1. B₂NAs [P6̄m2, no. 187]: rev-vdW-DF2 volume 13.4 Å³/atom
2. FePI [Pmn21], -2% uniaxial strain along [010]: DFT (r2SCAN) volume 18.0 Å³/atom
3. intermetallic Fe₃Co₄Pt [Cmmm, no. 65]: EAM (force field) (remark: doubtful: it relaxed to a cell whose proportions differ from the given one's by over 8%) volume 11.4 Å³/atom
4. TlInN₂ (thallium indium nitride) [P3m1, no. 156], biaxially strained by -1% in the (101̄0) plane: DFT-PBEsol volume 16.1 Å³/atom
5. TaTiC₂ (tantalum titanium carbide) [R3̄m, no. 166]: LAK volume 10.9 Å³/atom
6. In₄SbBi₃ [Amm2, no. 38], under uniaxial strain of -0.8% in the [010] direction: SevenNet-l3i5 (machine-learned potential) volume 31.0 Å³/atom
7. SnWS5 [I4mm]: DFT-PBEsol volume 29.6 Å³/atom
8. intermetallic Ag₂CuSn [Pmn2₁, no. 31], biaxially strained by -1.6% in the (100) plane: MACE-MPA-0 (machine-learned potential) volume 17.6 Å³/atom
9. CaMgFeH₆ (calcium magnesium iron hydride) [F4̄3m, no. 216]: DFT-PBEsol volume 8.1 Å³/atom
10. Nb2Ti2CN [Pm]: DFT-PBE volume 13.3 Å³/atom
11. TaNbP₂ (tantalum niobium phosphide) [Imm2, no. 44], biaxially strained by -1% in the (010) plane: DFT (LDA) volume 15.1 Å³/atom
12. Ag₂HfMoO₆ (silver hafnium molybdenum oxide) [R3̄, no. 148]: DFT-PBEsol volume 12.0 Å³/atom
13. AgAl3 [Cmmm]: DFT (r2SCAN) volume 16.3 Å³/atom
14. CsPbClBr₂ [P4/mmm, no. 123]: DFT-PBE volume 41.5 Å³/atom
15. K₂NaGaAs₂ (potassium sodium gallium arsenide) [Ibam, no. 72]: DFT-PBEsol volume 27.0 Å³/atom; vs expt.: volume 27.31 Å³/atom (diffraction)
16. Pb4SeTe3 [R3m]: PET-OMAD-S (machine-learned potential) volume 41.6 Å³/atom